DFT results

formula; symmetry; case; experiment; functional; remark; result
InAl2N3; Imm2; -; -; PET-MAD-S 1.6 (machine-learned potential); -; "directionally averaged lattice thermal conductivity κ_L at 300 K 79.07 W/(m·K); direction-averaged lattice contribution to the thermal conductivity at 300 K with every element isotopically pure 79.47 W/(m·K)"
TiSi3O8; C2/m; -; -; PET-OMAD-S (machine-learned potential); -; "directionally averaged lattice thermal conductivity κ_L at 300 K 21.45 W/(m·K); direction-averaged lattice contribution to the thermal conductivity at 300 K with every element isotopically pure 21.68 W/(m·K)"
La2NbVO8; I-4m2; -; -; r2SCAN; -; "directionally averaged lattice thermal conductivity κ_L at 300 K 5.619 W/(m·K); lattice thermal conductivity κ_⊥ (normal to c) at 300 K 5.125 W/(m·K); lattice thermal conductivity parallel to c (300 K) 6.608 W/(m·K); direction-averaged lattice contribution to the thermal conductivity at 300 K with every element isotopically pure 5.622 W/(m·K)"
MgZnO2; P-6m2; +1.6% strain applied along the [1-100] axis; -; PET-MAD-S 1.6 (machine-learned potential); -; "directionally averaged lattice thermal conductivity κ_L at 300 K 28.22 W/(m·K); lattice thermal conductivity κ_⊥ (normal to c) at 300 K 24.25 W/(m·K); lattice thermal conductivity parallel to c (300 K) 36.18 W/(m·K); direction-averaged lattice contribution to the thermal conductivity at 300 K with every element isotopically pure 29.44 W/(m·K)"
r-BN; R3m; at 4.5 GPa; BN (phase not stated) at ambient pressure: thermal conductivity = 60 W/(m K) (ceramic, 298 to 373 K); rev-vdW-DF2; doubtful: two programs disagree under rev-vdW-DF2; directionally averaged lattice thermal conductivity κ_L at 300 K 359.5 W/(m·K)
BeZnSeTe; P3m1; at 1 GPa; -; PBEsol; -; "directionally averaged lattice thermal conductivity κ_L at 300 K 22.17 W/(m·K); lattice thermal conductivity κ_⊥ (normal to c) at 300 K 23.90 W/(m·K); lattice thermal conductivity parallel to c (300 K) 18.71 W/(m·K); direction-averaged lattice contribution to the thermal conductivity at 300 K with every element isotopically pure 24.42 W/(m·K)"
Cd2SO; P-4m2; -; -; PET-OMat-S (machine-learned potential); -; "directionally averaged lattice thermal conductivity κ_L at 300 K 6.991 W/(m·K); lattice thermal conductivity κ_⊥ (normal to c) at 300 K 8.081 W/(m·K); lattice thermal conductivity parallel to c (300 K) 4.812 W/(m·K); direction-averaged lattice contribution to the thermal conductivity at 300 K with every element isotopically pure 7.168 W/(m·K)"
Ga8Sb7P; F-43m; -; -; PET-OMAD-S+D3(BJ) (machine-learned potential); -; "directionally averaged lattice thermal conductivity κ_L at 300 K 15.29 W/(m·K); direction-averaged lattice contribution to the thermal conductivity at 300 K with every element isotopically pure 15.51 W/(m·K)"
LiLuC; F-43m; -; -; r2SCAN; -; "directionally averaged lattice thermal conductivity κ_L at 300 K 31.76 W/(m·K); direction-averaged lattice contribution to the thermal conductivity at 300 K with every element isotopically pure 32.03 W/(m·K)"
GaAl3N4; Amm2; -0.5% biaxial strain in the (001) plane; -; r2SCAN; -; "directionally averaged lattice thermal conductivity κ_L at 300 K 137.5 W/(m·K); direction-averaged lattice contribution to the thermal conductivity at 300 K with every element isotopically pure 144.3 W/(m·K)"
MgCd2Hg2Se5; Imm2; -; -; PBEsol; doubtful; directionally averaged lattice thermal conductivity κ_L at 300 K 1.308 W/(m·K)
wurtzite ZnTe; P63mc; -; "ZnTe (F-43m): thermal conductivity = 0.18 W/(cm K) (300 K, lattice part); ZnTe (cubic, F-43m): thermal conductivity = 0.18 W/(cm K), or 18 W/(m K) (300 K)"; r2SCAN; -; "directionally averaged lattice thermal conductivity κ_L at 300 K 17.32 W/(m·K); lattice thermal conductivity κ_⊥ (normal to c) at 300 K 17.18 W/(m·K); direction-averaged lattice contribution to the thermal conductivity at 300 K with every element isotopically pure 17.96 W/(m·K)"
ferroelectric LiNbO3; R3c; biaxially strained by -1% in the (0001) plane; unstrained LiNbO3 (R3c): thermal conductivity = 4.6 W/(m K), thermal conductivity = 4.5 W/(m K) (single crystal, in the basal plane, 300 K), thermal conductivity = 4.4 W/(m K) (single crystal, along c, 300 K); PET-OMat-S+D3(BJ) (machine-learned potential); -; "directionally averaged lattice thermal conductivity κ_L at 300 K 5.268 W/(m·K); lattice thermal conductivity κ_⊥ (normal to c) at 300 K 4.831 W/(m·K); lattice thermal conductivity parallel to c (300 K) 6.140 W/(m·K); direction-averaged lattice contribution to the thermal conductivity at 300 K with every element isotopically pure 5.279 W/(m·K)"
Cd5HgSTe5; P3m1; -; -; r2SCAN; doubtful; "directionally averaged lattice thermal conductivity κ_L at 300 K 1.564 W/(m·K); lattice thermal conductivity κ_⊥ (normal to c) at 300 K 1.728 W/(m·K); direction-averaged lattice contribution to the thermal conductivity at 300 K with every element isotopically pure 1.576 W/(m·K)"
C40 CrSi2; P6222; -3.6% strain applied along the [0001] axis; unstrained CrSi2 (P6222): thermal conductivity = 10.6 W/(m K) (293 K), thermal conductivity = 10.5 W/(m K) (single crystal, in the basal plane, 300 K, less the electrons' part), thermal conductivity = 14.5 W/(m K) (single crystal, along c, 300 K, less the electrons' part); PET-OMAD-S+D3(BJ) (machine-learned potential); -; "directionally averaged lattice thermal conductivity κ_L at 300 K 30.49 W/(m·K); lattice thermal conductivity κ_⊥ (normal to c) at 300 K 27.38 W/(m·K); lattice thermal conductivity parallel to c (300 K) 36.70 W/(m·K); direction-averaged lattice contribution to the thermal conductivity at 300 K with every element isotopically pure 31.76 W/(m·K)"
CdZnS2; P3m1; -; -; PET-MAD-S 1.6 (machine-learned potential); -; "directionally averaged lattice thermal conductivity κ_L at 300 K 9.827 W/(m·K); lattice thermal conductivity κ_⊥ (normal to c) at 300 K 10.10 W/(m·K); lattice thermal conductivity parallel to c (300 K) 9.275 W/(m·K); direction-averaged lattice contribution to the thermal conductivity at 300 K with every element isotopically pure 10.29 W/(m·K)"
Cd8S7O; P3m1; -; -; PBEsol; -; "directionally averaged lattice thermal conductivity κ_L at 300 K 7.016 W/(m·K); lattice thermal conductivity κ_⊥ (normal to c) at 300 K 6.979 W/(m·K); lattice thermal conductivity parallel to c (300 K) 7.091 W/(m·K); direction-averaged lattice contribution to the thermal conductivity at 300 K with every element isotopically pure 7.197 W/(m·K)"
BeZnSe2; P3m1; -4.5% strain applied along the [0001] axis; -; r2SCAN; -; "directionally averaged lattice thermal conductivity κ_L at 300 K 23.36 W/(m·K); lattice thermal conductivity κ_⊥ (normal to c) at 300 K 25.55 W/(m·K); lattice thermal conductivity parallel to c (300 K) 18.99 W/(m·K); direction-averaged lattice contribution to the thermal conductivity at 300 K with every element isotopically pure 25.43 W/(m·K)"
cubic CdTe; -; biaxially strained by -1% in the (110) plane; unstrained CdTe (zincblende, F-43m): thermal conductivity = 0.0628 W/(cm K) (approximate); PET-OMAD-S+D3(BJ) (machine-learned potential); -; "directionally averaged lattice thermal conductivity κ_L at 300 K 5.307 W/(m·K); direction-averaged lattice contribution to the thermal conductivity at 300 K with every element isotopically pure 5.417 W/(m·K)"
GeSi7; P-4m2; biaxially strained by +4.5% in the (001) plane; -; PET-OMat-S (machine-learned potential); -; "directionally averaged lattice thermal conductivity κ_L at 300 K 53.22 W/(m·K); lattice thermal conductivity κ_⊥ (normal to c) at 300 K 65.59 W/(m·K); lattice thermal conductivity parallel to c (300 K) 28.48 W/(m·K); direction-averaged lattice contribution to the thermal conductivity at 300 K with every element isotopically pure 58.15 W/(m·K)"
zinc blende GaSb; -; -; thermal conductivity = 0.33 W/(cm K) (cubic, 300 K); PBEsol; -; "directionally averaged lattice thermal conductivity κ_L at 300 K 32.68 W/(m·K); direction-averaged lattice contribution to the thermal conductivity at 300 K with every element isotopically pure 33.57 W/(m·K)"
Mg4CdZnO6; P-3m1; -0.8% strain applied along the [0001] axis; -; PBEsol; doubtful: the result may have an error that comes from the set-up or the analysis; "directionally averaged lattice thermal conductivity κ_L at 300 K 8.724 W/(m·K); lattice thermal conductivity parallel to c (300 K) 5.164 W/(m·K); direction-averaged lattice contribution to the thermal conductivity at 300 K with every element isotopically pure 8.984 W/(m·K)"
Be3Zn5S8; P3m1; -; -; PBEsol; doubtful; "directionally averaged lattice thermal conductivity κ_L at 300 K 18.79 W/(m·K); lattice thermal conductivity parallel to c (300 K) 15.03 W/(m·K)"
hawleyite (CdS); -; -; CdS (P63mc): thermal conductivity = 20 W/(m K) (283 K, handbook value); PBEsol; -; "directionally averaged lattice thermal conductivity κ_L at 300 K 15.72 W/(m·K); direction-averaged lattice contribution to the thermal conductivity at 300 K with every element isotopically pure 16.62 W/(m·K)"